DFT results

| Formula | Symmetry | System | Method | Remark | Calculated energy gap [eV] | experiment |
|---|---|---|---|---|---|---|
| LiRhSe₂ | P3̄m1 | under 4 GPa | DFT-LDA | - | 0.20 | - |
| HfPSe | Immm | - | MS0 | - | 0.00 | - |
| PS₂ | C2/m | - | HSE06+D3 | - | 1.34 | - |
| arsenic(III) telluride (As₂Te₃) | Pnma | - | LDA (VWN) | - | 0.16 | As2Te3 (amorphous): optical gap 0.83 eV (300 K, liquid quenched) |
| NbW₅Mo | Fmm2 | ε_biax = +1.5% in the (001) plane | HSE03 | - | 0.00 | - |
| Ba₂CdPBi | Cmc2₁ | - | hybrid DFT (HSE06) | - | 0.90 | - |
| Lu₂C₃N₆ | C2/m | at the lattice parameters of Y₂C₃N₆ | hybrid DFT (HSE06) | - | 3.69 | - |
| Pd₃Ag₂ | P4/mmm | ε_biax = +1% in the (001) plane | HSEsol | - | 0.00 | - |
| BeCu₂GeS₄ | I4̄ | - | GW (G0W0 from r2SCAN) | - | 2.09 | - |
| AgInGa₅ | P4/mmm | ε_biax = -2.4% in the (110) plane | HSEsol+SOC | - | 0.00 | - |
| Ba₃Mg₆Pt₃Ag₂Au | Fmm2 | ε_biax = +1.5% in the (010) plane | HSE12s | - | 0.00 | - |
| PdGa2F8 | C2/m | - | hybrid DFT (HSE06) | doubtful: a missing or small moment may come from starting with too little spin, or none | 2.77 | - |
| ZrSe3 | P21/m | +1.5% shear strain between [010] and [100] | TASK | - | 0.98 | unstrained ZrSe3 (ZrSe3 type, P21/m): optical gap 1.25 eV |
| lead metastannate (PbSnO₃) | R3̄c | under 6 GPa | hybrid DFT (HSE06) | - | 3.21 | PbSnO3 (Fd-3m) at ambient pressure: band gap 2.8 eV (powder, UV-vis diffuse reflectance) |
| KIrS₂ | P3̄m1 | - | GW (G0W0 from HSE06) | - | 2.58 | - |
| Mg₂PbZnTe₄ | Pm | [100] axis strained by +1.5%, remaining dimensions unchanged | GW (G0W0 from PBEsol) | - | 1.21 | - |
| Co₃Sn₂ | P4/mmm | - | DFT (r2SCAN) | - | 0.00 | - |
| Sc2Ga4AlInO12 | C2 | +2% uniaxial strain along [100], other dimensions held | DFT (r2SCAN) | - | 3.26 | - |
| MnFePtNi5 | Amm2 | +1% uniaxial strain along [100] | PBEsol+DMFT | - | 0.00 | - |
| Ca2TiSnPN3 | Pm | -2.4% biaxial strain in the (001) plane | hybrid DFT (HSE06) | - | 0.56 | - |
| FeNbF₆ | Fm3̄m | moments aligned ferromagnetically | DFT (PBEsol) | - | 0.00 | - |
| RbYbSe₂ | R3̄m | - | DFT (r2SCAN) | doubtful: two programs disagree under PBEsol; 4f levels left out | 2.40 | - |
| ordered Sn₀.₅Ge₀.₅InP₂ | Fmm2 | ε_biax = -3% in the (001) plane | hybrid DFT (HSE06) | - | 0.00 | - |
| Re₃Co | P6₃/mmc | at the lattice parameters of Mn₃Co | DFT (r2SCAN) | - | 0.00 | - |